Computed values

Task: estimate the r2SCAN meta-GGA result for KCuSc2Te4 in P2/m.
Answer: cell volume per atom 29.0 Å³ per atom

Q: What does r²SCAN+rVV10 give for CrCl2 in P-4m2?
A: The cell volume per atom is 24.1 Å³ per atom.
In the lab, CrCl2 (Pnnm) shows a volume of 22.88 Å³/atom (diffraction).

Q: What does VASP (PBEsol) give for SnO, doped with 10^19.6 cm⁻³ Li, grown at 520 °C with anion share 1 (remark: an upper limit)?
A: The log₁₀ of the concentration of compensating charges in cm⁻³ is 12.

Task: estimate the r2SCAN meta-GGA result for H$_5$MgRb$_3$ in I4/mcm.
Answer: calculated energy band gap 3.46 eV

Task: estimate the DFT code (PBE-D3) result for GeH2(OMe)2, 200 °C.
Answer: transition-state energy on oxide 0.26 eV, reaction energy on oxide -0.15 eV, log10 of the selectivity ratio in favor of oxide 0.13 and log10 of the saturation exposure for the hole, in Pa·s 5.24

Task: estimate the the learned potential PET-MAD (on structures that it relaxed and DFT didn't) result for Ag$_3$Br$_2$I in Immm (ion: Ag, by: vacancy).
Answer: silver vacancy migration energy E$_m$ (machine-learning interatomic potential) 0.12 eV and MLIP migration energy for three-dimensional vacancy-mediated Ag diffusion 0.20 eV

Task: estimate the HSE06+D3 result for Cu$_2$GeS$_4$Tl$_2$ in C2.
Answer: calculated energy band gap 1.56 eV

Q: What does PBE surface energies in the Wulff construction give for Ir3V (L12) at V richness 0.7?
A: The share of {100} facets is 16.8 % and the relative surface area of the dominant facets is 57.3 %.

Task: estimate the r²SCAN+rVV10 result for fcc HNi.
Answer: net spin moment 0.00 Bohr magnetons per atom

Q: What does r²SCAN+rVV10 give for AsKPd in P4/nmm?
A: The E$_{form}$ is -0.46 eV/atom.

Task: estimate the HSE06+D3 result for MgSO3 in R-3.
Answer: net spin moment 0.00 Bohr magnetons per atom

Q: What does r2SCAN meta-GGA give for NdNi2Sr in No. 160 (remark: 4f moments left out; the magnetic order is undecided)?
A: The largest site-resolved magnetic moment is 0.38 μ_B, the net magnetization is 0.00 T, the abs(P(E$_F$)) is 15 % and the ferromagnetic stabilization energy relative to the lowest competing magnetic order is -1 meV per magnetic atom.

Task: estimate the DFT code (r²SCAN) result for zinc-doped GaSe (10^17.6 cm⁻³) codoped with tin (10^18.7 cm⁻³) and grown at T = 350 °C with anion share 0.75 (remark: an upper limit).
Answer: log10 of the hole concentration in cm⁻³ 0.0000

Q: What does r²SCAN+rVV10 give for S$_4$SiZr in P-1?
A: The E$_{form}$ is -1.25 eV/atom.

Task: estimate the r2SCAN meta-GGA result for Si: silicon with 2 B and 1 N added, and 2 Si removed, in charge state −1, structure c48f7f.
Answer: E − E$_{initial}$ -0.63 eV

Q: What does r²SCAN+rVV10 give for Cl$_{18}$Na$_3$Tb$_5$ in P-6?
A: The density ρ is 4.26 g/cm^3 and the energy above the convex hull of competing phases is 9 meV atom⁻¹.

Task: estimate the the learned potential PET-MAD, at its own relaxed structure and not DFT's result for La$_2$Nb$_4$Si$_3$ in I4/mmm.
Answer: V$_0$ (MLIP-relaxed structure) 21.65 Å³ per atom, MLIP formation energy (MLIP-relaxed structures) -0.420 eV/atom and formation energy with respect to competing phases, with relaxations and energies from the same ML interatomic potential 234 meV atom⁻¹

Q: What does r2SCAN meta-GGA give for Cu$_5$La in Cmcm?
A: The density ρ is 7.98 g/cm^3, the atomization energy per atom is 4.00 eV/atom and the DOS at the Fermi level is 0.483 per eV per atom.

Q: What does r²SCAN+rVV10 give for As$_2$Au$_3$K$_3$ in P-3m1?
A: The cell volume per atom is 34.6 Å³ per atom.

Q: What does VASP (RPBE) give for Pd/Rh/Ir(111)?
A: The center of the d band is -1.92 eV, the min. ΔE$_{ex}$ with the 2nd layer is 0.49 eV, the deviation of OH above the scaling line is 0.09 eV and the overpotential for the oxygen reduction reaction is 0.659 V.

Q: What does r2SCAN meta-GGA give for BaCsGe$_4$Rh$_4$ in P4/mmm?
A: The E$_{form}$ is -0.66 eV/atom.

Q: What does HSE06 hybrid DFT give for Tl2C2O5 in C2/c?
A: The calculated energy band gap is 4.41 eV.

Q: What does HSE06 hybrid DFT give for omeiite (OsAs2) in Pnnm?
A: The calculated energy band gap is 1.28 eV.
In experiments on it, the optical gap is 0.9 eV (300 K, direct).

Q: What does r2SCAN meta-GGA give for Sr3YCoO6 in R-3c?
A: The energy above the convex hull of competing phases is -25 meV atom⁻¹.